DFT results

| formula | space group | system | theory | remark | result | expt. |
|---|---|---|---|---|---|---|
| AuPd2Sn | #187 | - | MACE-MPA-0 (machine-learned potential) | - | lowest zone-center optical phonon frequency (negative if imaginary) 63.35 cm^-1 | - |
| delafossite AgInO2 | R-3m | - | LAK | - | volume per atom 15.4 Å3/atom | volume 14.63 Å³/atom (diffraction) |
| Heusler MgNi2Sn | - | - | PET-OMAD-S (machine-learned potential) | - | volume per atom 14.1 Å3/atom | volume 14.17 Å³/atom (diffraction) |
| HfSiO4 | #141 | P = 12 GPa | GGA-PBE | doubtful | orientationally averaged effective hole mass (harmonic average) 2.285 mₑ | - |
| L11 PtCu | #166 | P = 3 GPa | GGA-PBEsol | - | calculated band gap 0.00 eV | - |
| rock-salt CaO | Fm-3m | - | LDA | - | volume per atom 13.1 Å3/atom | volume 13.95 Å³/atom (298 K, diffraction) |
| SiTiN2 | #166 | - | GGA-PBEsol | - | bulk modulus 288 GPa | - |
| InAl2N3 | #164 | - | GGA-PBEsol | - | Hill shear modulus 154.2 GPa; Hill-averaged Young's modulus 377.6 GPa; single-crystal elastic constant C11 460.4 GPa; single-crystal elastic constant C12 133.4 GPa; single-crystal elastic constant C13 85.43 GPa | - |
| AlSb | F-43m | -3% biaxial strain in the (110) plane | GGA-PBE | - | ΔE vs. the undeformed cell 18.11 meV atom⁻¹; average in-plane stress (σ_xx + σ_yy)/2 (tensile > 0) -3.235 GPa | - |
| HfRuPdSi2 | #119 | - | r²SCAN | without LO-TO splitting | highest phonon wavenumber at q = 0 (without LO–TO splitting) 555 cm^-1 | - |
| BGaP2 | P-4m2 | - | GGA-PBEsol | - | Debye characteristic temperature from elastic data 618.5 K | - |
| B2 PdIn | - | - | rVV10 | - | electronic density of states near the Fermi level (within about 0.2 eV) 0.404 states/eV per atom; mean magnitude of the group velocity on the Fermi surface 9.044 10⁵ m/s; direction-averaged Drude plasma frequency 7.237 eV; ω_p (basal plane) 7.236 eV; c-axis unscreened plasma energy 7.238 eV; ρ_0λ averaged over transport directions 9.202 10⁻¹⁶ Ω m² | - |